At the HSEsol level, Au₄Li₃ (Immm) shows a D(E) averaged from about 0.2 eV below to about 0.2 eV above EF of 0.210 states/eV per atom.
According to r2SCAN meta-GGA, 14H-carborundum has an atomic volume of 10.3 A^3/atom. As measured, it has a volume of 10.35 Å³/atom (diffraction).
According to HSE06 hybrid DFT, Al₂BiSbO₈ (Immm) has a calculated minimum direct band gap of 2.076 eV.
At the optB86b-vdW level, TaN (P63/mmc) (at 1.5 GPa) shows a calculated band gap Eg of 0.00 eV. Experiment gives TaN (ε, hexagonal, P-62m) at ambient pressure a band gap of 0 eV (a metal, no gap).